We ran DFT-LDA on K2NaScF6 (space group P4/mmm) and found that its volume is 13.9 Å³/atom. Measurements on K2NaScF6 (Fm-3m) find a volume of 15.20 Å³/atom (diffraction).
When AlRu2Ta (space group P4/mmm, No. 123) is calculated with PET-OMAD-S (machine-learned potential), the volume is 14.3 Å³/atom.
When HfZrO4 (space group Pc) is calculated with SevenNet-l3i5 (machine-learned potential), the volume is 11.6 Å³/atom.
We ran SevenNet-0+D3(BJ) (machine-learned potential) on HfCl4 (space group P2/c, No. 13) and found that its volume is 26.6 Å³/atom. Experiment gives HfCl4 (P2/c) a volume of 27.35 Å³/atom (diffraction).
We ran DFT (PBE) on Al2ScGaO6 (space group P2_1/c, No. 14) and found that its volume is 10.1 Å³/atom.
When GaAgCaSb2 (space group P3m1, No. 156) is calculated with DFT (PBEsol), the volume is 26.1 Å³/atom.
When Rb2TeCl6 (space group Fm-3m, No. 225) is calculated with DFT-LDA, the volume is 26.8 Å³/atom. In the lab, Rb2TeCl6 (Fm-3m) shows a volume of 29.77 Å³/atom (diffraction).
We ran r2SCAN meta-GGA on AuAgNa2TeSe (space group Pmm2, No. 25) and found that its volume is 23.5 Å³/atom.
When SnTiSe4 (space group Pmn2_1, No. 31) is calculated with rVV10, the volume is 25.2 Å³/atom.
We ran PBE+D3(BJ) on Bi2Sb2Se3Te3 (space group Pm, No. 6) and found that its volume is 29.9 Å³/atom.
When AgAu4CuSn6 (space group R3) is calculated with r2SCAN meta-GGA, the volume is 22.3 Å³/atom.
When BaSrZr2O6 (space group I-42m) is calculated with SevenNet-0 (machine-learned potential), the volume is 14.9 Å³/atom.
We ran DFT (PBE) on NiSi2 (space group Fm-3m) and found that its volume is 13.5 Å³/atom. Measurements on it find a volume of 13.17 Å³/atom (diffraction).
We ran DFT (PBEsol) on HfCdO3 (space group R3c, No. 161) (remark: doubtful) and found that its volume is 12.6 Å³/atom.
We ran MACE-MPA-0 (machine-learned potential) on theta-Al2O3 and found that its volume is 9.7 Å³/atom. In experiments on Al2O3 (C2/m), the volume is 9.37 Å³/atom (diffraction).
When body-centered cubic Ag is calculated with DFT (PBEsol), the volume is 16.8 Å³/atom. Measurements on Ag (Fm-3m) find a volume of 17.05 Å³/atom (293 K, diffraction).